Formula & Space group & System & lab value & Theory & Remark & Result \\
\hline
(101)-oriented monoclinic Ca$_3$DyAlTi$_3$O$_{12}$ surface & Pc & - & - & r2SCAN & - & surface formation energy 1.4 J/m2 \\
NaNbN2 & R-3m & - & - & r2SCAN & - & net spin moment 0.0 μB per atom \\
orthorhombic BaHfSe$_3$ & Pnma & - & - & DD-RSH-CAM with spin-orbit coupling & - & calculated band gap E$_g$ 1.2 eV \\
monoclinic Cu$_5$FeRh$_6$O$_{13}$ & P2$_1$ & - & - & r2SCAN+U & - & atomic volume 12 Å^3/atom \\
orthorhombic MnAl$_4$ & Cmcm & - & - & r2SCAN & - & net spin moment 0.0 μB per atom \\
monoclinic La$_2$YRhO$_6$ & Pc & - & - & r2SCAN+rVV10 & - & theoretical density 6.86 g/cm3; formation energy with respect to competing phases 27 meV atom⁻¹; cohesive energy per atom 6.68 eV per atom \\
monoclinic nickel manganite & P2/m & - & - & r2SCAN+U & - & formation energy per atom -1.7 eV per atom \\
PbTiO3 & P2/c & - & PbTiO3 (P4mm): volume = 12.63 Å³/atom (diffraction) & r2SCANh & - & atomic volume 17 Å^3/atom \\
monoclinic VAsO$_4$ & P2$_1$/c & - & - & r2SCAN+U & the magnetic order is undecided & largest site-resolved magnetic moment 1.49 μB; spontaneous magnetization 0.31 T; energy of the lowest non-ferromagnetic order relative to the ferromagnetic state 0.0 meV per magnetic atom \\
Ga2RuO7 & P1 & - & - & r2SCAN+rVV10 & - & formation energy per atom -1.4 eV per atom \\
trigonal NbVTe$_4$ & P$\bar{3}$m1 & - & - & r2SCAN & - & atomic volume 28 Å^3/atom \\
tetragonal BaCu$_2$(BO$_3$)$_2$ & I$\bar{4}$2m & - & - & r2SCAN+U & - & atomic volume 14 Å^3/atom \\
orthorhombic LaNiMn$_2$N$_3$ & Cmcm & - & - & r2SCAN & - & formation energy per atom -0.8 eV per atom \\
Ca3Pd2Zn9 & Immm & - & - & r2SCAN+DMFT at 600 K with a fixed double counting & - & smaller of the magnetic-ion shares of the valence and conduction band edge states in DMFT, taken as 0 when no gap exists or a wide band sets it 0.00 % \\
ScFe & Pm-3m & - & - & r2SCAN & - & largest site-resolved magnetic moment 2.68 μB; spontaneous magnetization 0.51 T; Fermi-level spin polarization magnitude 64 % \\
(10$\bar{1}$1)-oriented rhombohedral antimony tetroxide surface & R3m & - & - & r2SCAN & may be polar & surface formation energy 0.6 J/m2 \\
(111)-oriented cubic Li$_2$CdGe surface & Fm$\bar{3}$m & - & - & r2SCAN+D4 & - & WF 3.3 eV \\
tetragonal FePdPt & P4mm & - & - & r2SCAN & - & self-consistent anisotropy field B$_a$ at the r2SCAN level 7.7 T; hardness parameter κ from self-consistent r2SCAN calculations 1.92; theoretical maximum BH product from self-consistent r2SCAN calculations 217 kJ/m³; r2SCAN saturation magnetization μ_0M_s 1.04 T \\
α-quartz-type iron phosphate & - & - & bulk modulus = 24.2 GPa (high-pressure neutron powder diffraction) & r2SCAN+U & - & incompressibility 26 GPa \\
monoclinic Zr$_2$SnO$_6$ & P2$_1$/c & - & - & r2SCAN+rVV10 & - & formation energy per atom -3.1 eV per atom \\
orthorhombic Al$_2$V$_3$O$_6$ & Fddd & - & - & r2SCAN+U & - & incompressibility 177 GPa \\
MgSc2NbO5N & P1 & - & - & r2SCAN & - & theoretical density 4.34 g/cm3; cohesive energy per atom 6.54 eV per atom \\
NbVC2 & R-3m & double counting: fixed, bands: pbesol, kelvin: 600 & - & PBEsol+DMFT at 600 K with a fixed double counting, paramagnetic & - & DMFT-calculated electronic gap of the paramagnet 0.0 eV; DMFT mass enhancement 1/Z 1.20; Sommerfeld parameter γ per f.u. in dynamical mean-field theory (DMFT) 4.8 mJ/(mol K²); largest long-time local moment (z component, paramagnetic DMFT) 0.20 μB; maximum DMFT instantaneous local moment √⟨m_z²⟩ 1.76 μB \\
(110)-oriented tetragonal silver aluminum telluride surface & I$\bar{4}$2d & - & - & r2SCAN & - & ionisation energy 5.6 eV \\
orthorhombic CuTiO$_2$(TeO$_3$) & Pna2$_1$ & - & - & r2SCAN+rVV10 & - & theoretical density 5.66 g/cm3; formation energy with respect to competing phases 48 meV atom⁻¹; cohesive energy per atom 5.08 eV per atom \\
monoclinic YBe[BO$_3$(OH)](OH) & P2$_1$ & - & - & the RPA on the volume (on r2SCAN's orbitals) & - & V$_0$ (RPA) 8.29 Å^3/atom \\
rhombohedral In$_3$SnGeBiAs$_2$ & R3m & - & - & r2SCAN & - & atomic volume 31 Å^3/atom \\
YPt7Al4 & I4/mmm & - & - & r2SCAN & - & incompressibility 191 GPa \\
orthorhombic In$_9$B & Pmmn & - & - & r2SCAN & - & formation energy per atom 0.0 eV per atom \\
tetragonal ZnMnCrTe$_3$ & I4mm & - & - & r2SCAN+rVV10 & - & largest site-resolved magnetic moment 4.42 μB; spontaneous magnetization 0.00 T; Fermi-level spin polarization magnitude 0.00 %; energy of the lowest non-ferromagnetic order relative to the ferromagnetic state -7 meV per magnetic atom \\
YMn₂CmO₃Se₂ & C222, no. 21 & - & - & r2SCAN, by a search for non-collinear orders & - & net magnetic moment (non-collinear calculation) 0.00 μB per formula unit \\
orthorhombic Mo$_4$Te$_3$ & Pmm2 & - & - & r2SCAN+rVV10 & - & calculated band gap E$_g$ 0.0 eV \\